Within SevenNet-0 (machine-learned potential), InGa2AlS6 [R3] (remark: without LO-TO splitting) is found to have a top zone-centre optical mode of 335 1/cm.
Within B3LYP, Ge4 Pb1 Si3 [Amm2] (remark: doubtful: the k-mesh, or the interpolation on it, may be too coarse) is found to have a theoretical VBM–CBM gap of 0.60 eV.
Within PBE, RbAuC2N2 [R-3] (-0.8% biaxial strain in the (0001) plane) is found to have a perpendicular strain ε⊥ along the (0001) normal of 0.583 %.
Li2 Mn3 O8 V1 [Cmc2_1] was studied in r2SCAN, where its theoretical k-mesh bandgap (can be wider than the actual bandgap, values under 0.1 eV given as 0) equals 0.37 eV.
Al1 Ca1 Cd1 Si2 [P3m1] was studied in PW91, where its DOS within ~0.2 eV of EF equals 0.388 states/eV per atom.
Within r2SCAN, Co3 Ge1 Si2 Ti3 [P-6] is found to have a net magnetization of 0.12 μ_B/atom.
Within LDA, ordered Ta0.5Nb0.5C [Pmm2] (on the lattice of TaNbN2) is found to have a DOS within ~0.2 eV of EF of 0.685 states/eV per atom and a ⟨vF⟩ of 4.118 10⁵ m/s.
Within PBEsol, a two-dimensional (2D) nanosheet of S4 Se2 W3 (-1.5% uniaxial strain along a shortest lattice vector) is found to have an energy relative to the unstrained structure of 3.121 meV/atom and a 2D uniaxial stress σ (positive in tension) of -2.248 N/m.
Within PBE, Ba2TiSnO6 [Fm-3m] (remark: doubtful) is found to have a hole effective mass (harmonic mean over directions) of 1.068 m_0.
Within LDA, TaSiC2 [P3m1] is found to have a DOS within ~0.2 eV of EF of 0.498 states/eV per atom and a ⟨vF⟩ of 3.310 10⁵ m/s.
Co1 Pt1 Si2 [Pm] was studied in PBEsol, where its ΔEf equals -0.72 eV/atom.
lithium orthotellurate [R-3] (+2.4% biaxial strain in the (0001) plane) was studied in PBE, where its volume equals 10.5 Å³ per atom. In experiments on unstrained Li6TeO6 (R-3), the volume is 9.69 Å³/atom (diffraction).